{"formula": "Mg₅Zn₂O₇", "sg": "C2/m", "case": "+3% biaxial strain in the (100) plane", "xc": "rigid-ion Morse (force field)", "energy relative to the unstrained cell [meV/atom]": 16.89, "mean in-plane stress, positive in tension [GPa]": 9.110}
{"formula": "ordered Hf₀.₅Ti₀.₅O₂", "sg": "Pc", "case": "-0.75% uniaxial strain along [001]", "xc": "PBEsol", "hole mass (harmonic mean over directions) [m_e]": 1.189, "energy relative to the unstrained cell [meV/atom]": 0.656, "uniaxial stress, positive in tension [GPa]": -2.434}
{"formula": "Ti₂SiN", "sg": "R3̄m", "xc": "TPSS", "remark": "doubtful: it includes the strain energy of another functional's geometry", "energy of formation [eV/atom]": -1.2}
{"formula": "LuCu₄Al₈", "sg": "I4/mmm", "xc": "PET-MAD-S 1.6 (machine-learned potential)", "energy of formation [eV/atom]": -0.3}
{"formula": "BaSrTi2O6", "sg": "Fm-3m", "case": "-4.5% uniaxial strain along [111]", "xc": "PBEsol", "volume [Å³/atom]": 12}
{"formula": "Cd₄SnSiO₈", "sg": "I4̄", "case": "-1.5% uniaxial strain along [001]", "xc": "PBEsol", "mean transverse strain [%]": 0.593}
{"formula": "Co₃Mn", "sg": "Pm3̄m", "measured": "Co0.75Mn0.25 (alloy, Fm-3m): saturation moment per atom 0.5 μB (magnetisation)", "xc": "PBE", "remark": "doubtful", "net moment [μB/atom]": 0.1}
{"formula": "TiMoN2", "sg": "P-3m1", "case": "at 10 GPa", "xc": "PBE+SOC", "remark": "doubtful", "mean Fermi velocity [10⁵ m/s]": 3.511}